When titanium dioxide (TiO2) (P6_222) is calculated with PBEsol, the atomic volume is 19.7 Å³/atom. When TiO2 (P42/mnm) is measured, the volume is 10.41 Å³/atom (diffraction). When Al3GaP2Sb2 (Pm) is calculated with PBEsol, the atomic volume is 24.4 Å³/atom. We ran MACE-MPA-0 (machine-learned potential) on Ca4Cd3AuZn8 (Cm) and found that its atomic volume is 21.1 Å³/atom. When Cu4Al4TeSe3S4 (P1) is calculated with PET-MAD-S 1.6+D3(BJ) (machine-learned potential), the atomic volume is 20.2 Å³/atom.